Simulation summary

Compound	Symmetry	System	Functional	Remark	Result	measured
Pt2ScYMg	I-4m2, No. 119	-	AM05	-	calculated band-gap energy 0.0 eV	-
Cu2FePd3	P4/mmm, No. 123	-	DFT (PBEsol)	-	DOS within ~0.2 eV of EF 0.526 states/eV per atom; spin polarization near the Fermi level -58.41 %; maximum spin magnetic moment on a single atom 3.234 μB	-
rubidium hydrogen sulfide	Cmcm, No. 63	pressurized to 3 GPa	r2SCAN meta-GGA	-	d_max from Rb to its first coordination shell 3.361 Å; relative volume variation -17.00 %	-
Mg6SeSTe4	C2/m, No. 12	-	r2SCAN meta-GGA	doubtful	electron effective mass m* 0.26 m0	-
Sr4K	R-3m, No. 166	-	PET-OMAD-S (machine-learned potential)	without LO-TO splitting	ω_max(Γ) 97 cm^-1	-
Rh5IrV2	I4/mmm, No. 139	-	HSE06 hybrid DFT	-	DOS within ~0.4 eV of EF 0.408 states/eV per atom; VRH shear modulus G 198.3 GPa; E_VRH 489.9 GPa; maximum zone-centre phonon frequency ω_max of the modelled cell 294.2 cm^-1; mixing enthalpy with respect to Pm-3m VIr3 and Pm-3m VRh3 -4.559 meV per atom; ν_VRH 0.235	-
BaLi2Se2	P-3m1, No. 164	cell parameters taken from Li2BaS2	WC	-	calculated minimum vertical band gap 2.629 eV	-
strontium metavanadate	C2/m, No. 12	-	r2SCAN meta-GGA	doubtful	electron effective mass m* 2.08 m0	-
Ag2Te	P212121	-	PET-OMAD-S (machine-learned potential)	-	atomic volume 22 Å³/atom	Ag2Te (P21/c): volume 22.56 Å³/atom (297 K, diffraction)
In2Ni3Ti	P4/mmm, No. 123	-	r2SCAN meta-GGA	-	mass per unit volume 8.628 g/cm³; nearest-neighbor distance averaged over all atoms 2.621 Å; unit cell dimension a 3.095 Å; length of lattice vector c 9.113 Å; mean distance d_avg of the 12 nearest atoms from the In site 2.842 Å	-
NbTaSi2C4	P3m1, No. 156	(10-10)-plane biaxial strain: -3%	r2SCAN meta-GGA	-	calculated band-gap energy 0.0 eV	-
Sn2Au2LaSr	C2/m, No. 12	-	DFT (PBEsol)	-	unit cell dimension a 8.238 Å; b-axis lattice constant 4.769 Å; length of lattice vector c 7.965 Å; mass per unit volume 9.106 g/cm³; nearest-neighbor distance averaged over all atoms 2.957 Å; mean interatomic distance between strontium and its 14 nearest neighbouring atoms 3.555 Å	-
V2Se	P4/nmm, No. 129	-	rVV10	without LO-TO splitting	ω_max(Γ) 317 cm^-1	-
NiCN2	R-3m	-4.5% biaxial strain in the (0001) plane, other dimensions held	DFT (PBEsol)	doubtful: two programs disagree under PBEsol	maximum spin magnetic moment on a single atom 0.974 μB; strain energy 31.77 meV per atom; mean biaxial stress (tension positive) -13.02 GPa	-
AgMgSr4	P4/mmm, No. 123	-	DFT (PBEsol)	-	resistivity–mean free path product in the basal plane 17.23 10⁻¹⁶ Ω m²; ρλ along the c-axis 23.70 10⁻¹⁶ Ω m²; ν_VRH 0.242; longitudinal wave velocity of the polycrystalline aggregate 3.165 km/s; transverse sound velocity vt of the polycrystalline aggregate 1.847 km/s; θD from the mean sound velocity 181.2 K	-
CuAu-type IrNb	-	(110)-plane biaxial strain: +1.6%	PET-OMAD-S (machine-learned potential)	without LO-TO splitting	ω_max(Γ) 200 cm^-1	-
NbTi3N4	Pmm2, No. 25	-	SevenNet-0 (machine-learned potential)	-	bulk modulus B 312 GPa	-
La3As2Bi	P-3m1, No. 164	cell parameters taken from Y3As2Bi	MACE-MPA-0 (machine-learned potential)	without LO-TO splitting	ω_max(Γ) 202 cm^-1	-
InCa2O3F	P4/nmm, No. 129	-	SevenNet-0 (machine-learned potential)	-	formation energy -2.5 eV/atom	-
Cu5Ni	P-6m2, No. 187	-	DFT (PBEsol)	-	formation energy 0.0 eV/atom	-
LaCaSi2	Cmcm, No. 63	-	HSE06 hybrid DFT	-	atomic volume 25 Å³/atom	-
zinc-blende aluminum nitride	-	pressurized to 8 GPa	HSE06 hybrid DFT	-	calculated minimum vertical band gap 5.919 eV	AlN (F-43m): smallest direct gap 5.93 eV (film, spectroscopic ellipsometry)
NbLa2KO6	C2/m, No. 12	(001)-plane biaxial strain: -1%	PET-MAD-S 1.6 (machine-learned potential)	-	strain energy 1.939 meV per atom; mean biaxial stress (tension positive) -1.989 GPa	-
Ga2BaSe4	I4/m, No. 87	-	MACE-MPA-0 (machine-learned potential)	-	formation energy -1.1 eV/atom	-
Ga4PAsSb2	R3m, No. 160	-	r2SCAN meta-GGA	-	atomic volume 25 Å³/atom	-
Mo2ScInO8	P-3m1, No. 164	-	DFT (PBEsol)	-	elastic stiffness constant C13 19.50 GPa; elastic stiffness constant C33 37.81 GPa; elastic stiffness constant C44 12.51 GPa; ν_VRH 0.301; longitudinal wave velocity of the polycrystalline aggregate 4.015 km/s; transverse sound velocity vt of the polycrystalline aggregate 2.140 km/s	-
SnHf2	I4/mmm, No. 139	-	DFT (PBEsol)	-	elastic stiffness constant C13 83.01 GPa; elastic stiffness constant C33 189.3 GPa; elastic stiffness constant C44 93.23 GPa; Drude ħω_p (rms average over x, y and z) 2.852 eV; basal-plane Drude plasma energy ħω_p 2.425 eV; Drude plasma frequency for light polarized along c 3.556 eV	-
Ni2Mn3	P4/mmm, No. 123	-	DFT-LDA	doubtful	calculated band-gap energy 0.0 eV	-
RhCdTlF6	P312, No. 149	-	DFT (PBEsol)	-	formation energy -1.8 eV/atom	-
C49 HfSi2	Cmcm	at 8 GPa	DFT (PBEsol)	-	DOS within ~0.2 eV of EF 0.199 states/eV per atom	-
Nb2TaSiC4	P3m1, No. 156	-	r2SCAN meta-GGA	-	formation energy -0.1 eV/atom	-
BeGePAs	I2_12_12_1, No. 24	-	PET-OMat-S (machine-learned potential)	-	bulk modulus B 75 GPa	-